Simulation summary

orthorhombic Cu3W13 (Amm2, #38) by DFT-HSE06 -> calculated band gap 0.00 eV
chalcopyrite CuGaSe2 by PET-OMAD-S (machine-learned potential) -> volume 21.5 Å³ per atom [experiment: volume 21.76 Å³/atom (293 K, diffraction)]
rhombohedral RaNiCl6 (R-3m, #166) by BEEF-vdW -> volume 27.4 Å³ per atom
tetragonal Na2SiMoN4 (I-4, #82) by r2SCAN+D3(BJ)-ATM -> volume 13.3 Å³ per atom